First-principles data

NiAg$_{2}$Cu$_{2}$Ir$_{2}$ (space group No. 1), P1 order with 68% unlike pairs by MACE-MPA-0 (machine-learned potential) => shear modulus (Hill average) 46.96 GPa, Young's modulus (Hill average) 128.2 GPa, highest zone-centre vibration of the computed cell 210.3 cm⁻¹, energy relative to the Cm order with 82% unlike pairs -26.02 meV/atom, Poisson's ratio (Hill average) 0.365, longitudinal speed of sound in a polycrystal 4.102 km/s
RuAl$_{3}$ (space group No. 194), -2% biaxial strain in the (11-20) plane by DFT-r2SCAN (remark: doubtful) => energy relative to the unstrained cell 12.28 meV/atom
BaCa2NP (space group P4/mmm), on the lattice of SrCa2NP by PBEsol+D3(BJ) => density of states within about 0.2 eV of the Fermi level 0.196 states/eV per atom
NbNiMo$_{4}$ (space group No. 65), on the lattice of NbWMo4 by WC => calculated band gap 0.00 eV
Ba2CdN2 (space group I4/mmm), +0.5% uniaxial strain along [110] by MACE-MPA-0 (machine-learned potential) => energy relative to the unstrained cell 0.086 meV/atom, uniaxial stress, positive in tension 0.222 GPa
hcp Fe (space group P63/mmc), +3% uniaxial strain along [1-100] by DFT-HSE06 => calculated band gap 0.00 eV; vs experimental value: unstrained Fe (Im-3m): band gap = 0 eV (a metal, no gap)
GeH$_{2}$ClI (space group No. 33), at 8 GPa by DFT (LDA) => calculated smallest direct gap 2.981 eV
U$_{2}$Rh$_{2}$Sn (space group No. 127), +1.5% biaxial strain in the (001) plane by DFT-r2SCAN => density of states within about 0.2 eV of the Fermi level 1.281 states/eV per atom, spin polarisation near the Fermi level 48.23 %, largest spin moment on one atom 1.799 μB; vs experimental value: unstrained U2Rh2Sn (P4/mbm): ordered moment = 0.5 μB (single crystal, for U, single-crystal neutron diffraction)
BaMn$_{2}$PSb (space group No. 107) by DFT-PBEsol => volume 20.5 Å³ per atom
C7H5NS5 (space group P-1), -0.5% uniaxial strain along [100] by HISS (remark: doubtful) => hole mass (harmonic mean over directions) 1.661 m_e
Cs$_{2}$HfBr$_{5}$I (space group No. 107), -1% biaxial strain in the (110) plane by HLE17 (remark: doubtful) => electron effective mass 2.55 electron masses
ScBi$_{3}$Sb$_{2}$Se$_{9}$ (space group No. 156) by vdW-DF2 => electron effective mass 0.20 electron masses
PbGeO3 (space group Pmmn) by r2SCAN+rVV10 => median energy of the optical transitions 7.068 eV
Pb$_{2}$SSe (space group No. 160) by DFT-HSE06 => calculated smallest direct gap 1.442 eV; vs experimental value: PbS0.5Se0.5 (alloy, Fm-3m): band gap = 0.33 eV (300 K)
Mg$_{4}$La$_{2}$PtCd (space group No. 38) by DFT-PBEsol => elastic Debye temperature 233.8 K
Pb$_{3}$Sc$_{4}$O$_{9}$ (space group No. 146) by DD-r2SCANH => calculated band gap 3.56 eV
LaZr$_{2}$Sn (space group No. 63) by DFT-PBEsol => bulk modulus 66 GPa
MgCdSe$_{2}$ (space group No. 160) by DFT-PBEsol => shear modulus (Hill average) 15.18 GPa, Young's modulus (Hill average) 41.35 GPa, elastic constant C11 75.33 GPa, elastic constant C12 40.04 GPa, elastic constant C13 35.08 GPa
ZnInPSe (space group R3m) by DFT-PBEsol (remark: without LO-TO splitting) => highest zone-center phonon 329 cm⁻¹
Ir2CoPt (space group P4mm), spins parallel by DFT (LDA) => volume 13.1 Å³ per atom
Ta$_{3}$V$_{3}$N$_{10}$ (space group No. 38), -0.5% biaxial strain in the (001) plane by DFT-HSE06 => calculated smallest direct gap 1.320 eV
MgTa$_{2}$S$_{4}$ (space group No. 44), at 8 GPa by DFT-r2SCAN => volume 17.1 Å³ per atom
Sn2Si5C (space group P3m1) by MACE-MPA-0 (machine-learned potential) (remark: without LO-TO splitting) => highest zone-center phonon 695 cm⁻¹
BaCo$_{2}$F$_{6}$ (space group No. 162) by HSE12 => magnetic moment 0.67 μB per atom